Computed values

paraelectric hexagonal YGaO3 was studied in DFT-HSE06, where its computed E_g equals 4.39 eV.
orthorhombic CaBrCl (space group Pmn21) was studied in G0W0 with spin-orbit coupling, where its computed E_g equals 6.81 eV.
orthorhombic Cs2PbS3 (space group Cmcm) was studied in DFT-HSE06, where its computed E_g equals 1.29 eV.
RbCa2Ta3O10 (space group P4/mmm) was studied in DD-r2SCANH with spin-orbit coupling, where its computed E_g equals 4.83 eV.
Within DFT-r2SCAN, tetragonal BaZnSiO4 (space group I-4) is found to have a computed E_g of 4.44 eV.
AgNO2 (space group Imm2) was studied in HSE06+D3, where its computed E_g equals 3.17 eV.
Within DFT-HSE06, rhombohedral KScS2 (space group R-3m) is found to have a computed E_g of 2.81 eV.
Within DFT-HSE06, Ca6La6O3(BO3)8 (space group P-62m) is found to have a computed E_g of 6.83 eV.
CdThSe3 (space group Cmcm) was studied in DFT-HSE06, where its computed E_g equals 1.64 eV.
Within DFT-r2SCAN, hydrophilite (CaCl2) is found to have a computed E_g of 6.02 eV. As measured, it has a band gap of 10.5 eV (single crystal, XPS and quantum yield).
Within DD-r2SCANH with spin-orbit coupling, BaTeO3 (space group P21/m) is found to have a computed E_g of 5.00 eV. Experimentally, it has a band gap of 3.7 eV (powder, diffuse reflectance).
YbInBi (space group P4/nmm) was studied in DFT-r2SCAN, where its computed E_g equals 0.00 eV.
trigonal Mg2Hg2Al (space group P3) was studied in DFT-PBEsol, where its computed E_g equals 0.00 eV.
orthorhombic TlSnBr2F (space group Imm2) was studied in DFT-HSE06, where its computed E_g equals 3.61 eV.
Within DFT-r2SCAN, hexagonal LiMg2Zn3 (space group P63/mmc) is found to have a computed E_g of 0.00 eV.
Within DFT-r2SCAN, trigonal BaCa2PbH2 (space group P-3m1) is found to have a computed E_g of 0.64 eV.